Computed values

formula & symmetry & case & method & remark & maximum zone-center phonon frequency (no LO-TO splitting) [cm-1] & experimental value \\
\hline
Mg2ScSn & P4/mmm & - & PET-OMAD-S (machine-learned potential) & without LO-TO splitting & 261 & - \\
lanthanum tantalate & Cmc21 & -3% biaxial strain in the (100) plane & GGA-PBEsol & without LO-TO splitting & 841 & unstrained LaTaO4 (P21/c): highest zone-centre phonon 832 cm⁻¹ (polycrystal, 97.5% dense, infrared reflectivity fit) \\
B20 manganese monogermanide & - & at 15 GPa & CHGNet 0.3.0 (machine-learned potential) & without LO-TO splitting & 245 & - \\
Ta2VCo2Ru & C2/m & - & MACE-MPA-0 (machine-learned potential) & without LO-TO splitting & 295 & - \\
CrB-type NbB & Cmcm & +1.5% biaxial strain in the (010) plane & HSE & without LO-TO splitting & 559 & - \\
ordered Zn0.25Hg0.75Te & R3m & - & r²SCAN & without LO-TO splitting & 176 & - \\
WRhCu2 & P4/mmm & - & HSE & without LO-TO splitting & 217 & - \\
zinc sulfide & P3m1 & -1.5% biaxial strain in the (10-10) plane, other dimensions held & PET-OMAD-S+D3(BJ) (machine-learned potential) & without LO-TO splitting & 369 & unstrained ZnS (F-43m): highest zone-centre phonon 276.9 cm⁻¹ (inelastic neutron scattering at room temperature) \\
ordered CdS0.25Se0.75 & Pmn21 & at 1.5 GPa & Stillinger-Weber (force field) & without LO-TO splitting & 356 & - \\
KIrTe2 & P-3m1 & - & SevenNet-l3i5 (machine-learned potential) & without LO-TO splitting & 151 & - \\
BaReN3 & Cmcm & - & SevenNet-l3i5 (machine-learned potential) & without LO-TO splitting & 1032 & - \\
Cu2As & P4/nmm & - & MACE-MPA-0 (machine-learned potential) & without LO-TO splitting & 196 & - \\